According to PBE, stishovite (SiO2) (space group P42/mnm) has a computed widest gap near the Fermi level of 5.381 eV and a computed gap between filled and empty levels of 5.381 eV. In the lab, SiO2 (P42/mnm) shows an optical gap of 8.75 eV (single crystal, 290 K, optical absorption threshold).
According to PBE0@PBE, $\mathrm{Si_{Zr}}$ in hafnium zirconium oxide HfZrO$_{4}$ (space group #115) (on 1 of 4 sublattice sites) has a computed widest gap near the Fermi level of 6.540 eV and a computed gap between filled and empty levels of 6.540 eV.
According to LDA, Al$_{4}$SbAs$_{3}$ (space group #111) (at a (001) biaxial strain of +1.5%) has a computed widest gap near the Fermi level of 0.532 eV and a computed gap between filled and empty levels of 0.532 eV.
According to PBEsol, Li7TaO6 (space group R3) has a computed widest gap near the Fermi level of 4.425 eV and a computed gap between filled and empty levels of 4.425 eV.
At the PBE0@PBE level, $\mathrm{Pd_{i}}^{0}$ in strontium palladium oxide Sr$_{2}$PdO$_{3}$ (space group #71) (30-atom simulation cell) shows a computed widest gap near the Fermi level of 1.782 eV and a computed gap between filled and empty levels of 1.782 eV.
At the HSE06@PBE level, Sb$_{2}$STe$_{2}$ (space group #160) shows a computed widest gap near the Fermi level of 0.900 eV and a computed gap between filled and empty levels of 0.900 eV.
According to AM05, SnSiC$_{2}$ (space group #156) has a computed widest gap near the Fermi level of 1.105 eV and a computed gap between filled and empty levels of 1.105 eV.
According to HSE06+D3(BJ), $\mathrm{N_{O}}$ in thenardite (Na$_{2}$SO$_{4}$) (space group #70) (on 1 of 16 sublattice sites) has a computed widest gap near the Fermi level of 3.355 eV, a computed gap between filled and empty levels of 2.751 eV, a net spin moment of the cell of 1 μB and a largest spin moment on one atom of 0.462 μB.
According to GFN1-xTB (tight binding), Sb substituting for Sn in SnSi4C5 (space group Cm) (1 in 5) has a computed widest gap near the Fermi level of 1.839 eV and a computed gap between filled and empty levels of 0.000 eV.
According to rSCAN, the cadmium zinc oxide CdZnO$_{2}$ (space group #156) has a computed widest gap near the Fermi level of 0.353 eV and a computed gap between filled and empty levels of 0.353 eV.
According to HSE06@PBE, the magnesium cadmium zinc oxide Mg$_{2}$CdZn$_{2}$O$_{5}$ (space group #160) has a computed widest gap near the Fermi level of 2.301 eV and a computed gap between filled and empty levels of 2.301 eV.
At the PBE level, MoWSeTe$_{3}$ (space group #156) shows a computed widest gap near the Fermi level of 0.573 eV and a computed gap between filled and empty levels of 0.573 eV.